Calculated properties

H3S2 (space group P1, #1) (P = 1.5 GPa) was studied in r2SCAN+rVV10, where its mean atomic volume equals 13.2 Å^3/atom.
Within DFT (PBEsol), Hf3Ru2Fe (space group P4/mmm, #123) is found to have a mean atomic volume of 16.0 Å^3/atom.
Within PET-OMAD-S (machine-learned potential), Li2O (lithia) (space group Fm-3m, #225) is found to have a mean atomic volume of 8.0 Å^3/atom. Measurements on it find a volume of 8.23 Å³/atom (diffraction).
LaYRu2Co2B4 (space group C222, #21) (uniaxially strained by +1.5% along [100]) was studied in r2SCAN+SOC, where its mean atomic volume equals 14.0 Å^3/atom.
BaSrCdP2 (space group Cmc21, #36) was studied in r2SCAN meta-GGA, where its mean atomic volume equals 28.7 Å^3/atom.
MgZn3O4 (space group P-4m2) was studied in HSE06 hybrid DFT, where its mean atomic volume equals 11.9 Å^3/atom.
Within DFT (PBEsol), Ge3N2O3 (space group Cmcm, #63) is found to have a mean atomic volume of 10.7 Å^3/atom.
Within DFT (PBEsol), Na2TiTeO6 (space group R3, #146) (ε_biax = -2.4% in the (0001) plane) is found to have a mean atomic volume of 12.1 Å^3/atom.